First-principles data

With MACE-MPA-0 (machine-learned potential), we obtain for CdZnSn2Sb4 (No. 82) a bulk modulus B0 of 42 GPa.

With PET-OMAD-S (machine-learned potential), we obtain for InB3Sb4 (No. 25) a bulk modulus B0 of 80 GPa.

With DFT-PBE, we obtain for TaNbC (No. 164) a bulk modulus B0 of 240 GPa.

Calculations on MgCu2-type SrAl2 with MACE-MPA-0 (machine-learned potential) yield a bulk modulus B0 of 47 GPa.

With PET-MAD-S 1.6 (machine-learned potential), we obtain for NaAgBr2 (P4/mmm) a bulk modulus B0 of 35 GPa.

Calculations on zinc blende AlP with DFT-PBEsol yield a bulk modulus B0 of 87 GPa. As measured, it has a bulk modulus of 95 GPa.

With MACE-MPA-0 (machine-learned potential), we obtain for Sr3Nb2TiO9 (No. 164) a bulk modulus B0 of 170 GPa.

Calculations on SrCu2S2 (No. 139) with PET-OMat-S (machine-learned potential) yield a bulk modulus B0 of 75 GPa.

With PET-MAD-S 1.6 (machine-learned potential), we obtain for ZrSi2C3 (No. 156) a bulk modulus B0 of 174 GPa.

Calculations on AuMnSi (No. 216) with PET-OMat-S (machine-learned potential) yield a bulk modulus B0 of 98 GPa.

Calculations on PtAgCu4 (No. 6) with SevenNet-l3i5 (machine-learned potential) yield a bulk modulus B0 of 156 GPa.

With EAM (force field), we obtain for MoWCo4 (No. 187) a bulk modulus B0 of 195 GPa.

Calculations on L12 Au3Ag with DFT (LDA) yield a bulk modulus B0 of 172 GPa.

With DFT-PBEsol, we obtain for RbPb2PBr2 (P-6m2) a bulk modulus B0 of 32 GPa.

Calculations on NdSH (P4/nmm) with SevenNet-0 (machine-learned potential) yield a bulk modulus B0 of 90 GPa.

With MACE-MPA-0 (machine-learned potential), we obtain for Ti2HfCN2 (No. 139) a bulk modulus B0 of 270 GPa.

Calculations on ZrGeO4 (Cmmm) with PET-OMAD-S (machine-learned potential) yield a bulk modulus B0 of 215 GPa. In experiments on ZrGeO4 (I41/a), the bulk modulus is 238 GPa.

With GFN1-xTB (tight binding), we obtain for rock salt VN (No. 225) a bulk modulus B0 of 163 GPa. When VN (Fm-3m) is measured, the bulk modulus is 268 GPa (single crystal, film, Voigt-Reuss-Hill average of measured single-crystal elastic constants).

With DFT-PBE, we obtain for bcc Cr (remark: doubtful) a bulk modulus B0 of 260 GPa. In experiments on it, the bulk modulus is 162 GPa (bcc, 298 K, from elastic constants).

With PET-OMat-S (machine-learned potential), we obtain for Fe2CoPd3Ni2 (No. 38) a bulk modulus B0 of 156 GPa.

With PET-OMat-S (machine-learned potential), we obtain for PtNi3Ge2Si2 (Pm) a bulk modulus B0 of 144 GPa.

Calculations on 6H-SiC (P63mc) with DFT-PBEsol yield a bulk modulus B0 of 222 GPa. When SiC (P63mc) is measured, the bulk modulus is 226 GPa (6H polytype, single crystal, 300 K, single-crystal XRD in diamond anvil cell).

Calculations on Hf4Si3Ge (No. 10) with PET-OMat-S (machine-learned potential) yield a bulk modulus B0 of 118 GPa.

Calculations on LiCuIBr (No. 160) with DFT-PBE yield a bulk modulus B0 of 26 GPa.